Simulation summary

* trigonal magnesium zinc selenide MgZn5Se6 [P3m1]: DFT-LDA atomic volume 22.2 Å^3/atom
* LiSr2AgP2 [P-6m2]: DFT (PBEsol) atomic volume 22.0 Å^3/atom
* wurtzite ZnTe [P63mc], -1.2% biaxial strain in the (0001) plane: Stillinger-Weber (force field) atomic volume 28.0 Å^3/atom [lab value: unstrained ZnTe (P63mc): volume = 27.59 Å³/atom (diffraction)]
* trigonal barium bismuth oxide BaBi2O6 [P-31m]: DFT (PBEsol) atomic volume 17.3 Å^3/atom
* Mo5W4 [P-3m1]: PET-MAD-S 1.6 (machine-learned potential) atomic volume 15.9 Å^3/atom
* hexagonal indium gallium aluminum oxide In2GaAlO6 [P-6m2]: PET-OMAD-S (machine-learned potential) atomic volume 11.3 Å^3/atom
* AlGaP2O8 [C2]: r2SCAN meta-GGA atomic volume 14.3 Å^3/atom
* orthorhombic ordered Mg0.5Zn0.5S [Pmc21]: r²SCAN+D3(BJ)-ATM atomic volume 20.9 Å^3/atom
* cubic ScCu4Cd intermetallic [F-43m], (110)-plane biaxial strain: -2.4%: optPBE-vdW atomic volume 14.5 Å^3/atom
* tetragonal HfTaInAl intermetallic [P4mm]: DFT (PBEsol) atomic volume 18.5 Å^3/atom
* orthorhombic Hg3CdSSeTe2 [Amm2]: DFT (PBEsol) atomic volume 30.5 Å^3/atom
* KTaF6 [Fm-3m]: TM atomic volume 23.2 Å^3/atom
* tetragonal magnesium zinc oxide Mg4Zn3O7 [I4/mmm], (001)-plane biaxial strain: -4.5%: rigid-ion Morse (force field) atomic volume 8.8 Å^3/atom
* orthorhombic Ta6Ag3Au intermetallic [Amm2]: DFT (PBEsol) atomic volume 17.2 Å^3/atom
* tetragonal Zr4MoPd intermetallic [P4/mmm]: MACE-MPA-0 (machine-learned potential) atomic volume 20.1 Å^3/atom
* LaAgOS [Cmme]: DFT-LDA atomic volume 18.4 Å^3/atom [lab value: LaAgOS (P4/nmm): volume = 18.74 Å³/atom (diffraction)]
* VMoPd [P4/nmm]: DFT (PBEsol) atomic volume 14.3 Å^3/atom
* trigonal barium yttrium sulfide Ba2YS3 [P-3m1]: DFT-LDA atomic volume 26.3 Å^3/atom
* cubic TiMnRhPb intermetallic [F-43m]: DFT-LDA atomic volume 14.9 Å^3/atom
* orthorhombic AlGa4P4Sb [Imm2], (001)-plane biaxial strain: -2%: MACE-MPA-0 (machine-learned potential) atomic volume 22.0 Å^3/atom
* tetragonal lead tin sulfide Pb3SnS4 [P4/mmm]: MACE-MPA-0 (machine-learned potential) atomic volume 26.7 Å^3/atom
* triclinic gallium sulfide GaS2 [P1]: DFT-LDA atomic volume 20.4 Å^3/atom
* monoclinic gadolinium rubidium thallium sulfide Gd3RbTl2S6 [C2/m]: HSE06 hybrid DFT atomic volume 27.4 Å^3/atom
* tetragonal Hf2RuRh intermetallic [P4/mmm]: PET-OMat-S (machine-learned potential) atomic volume 17.2 Å^3/atom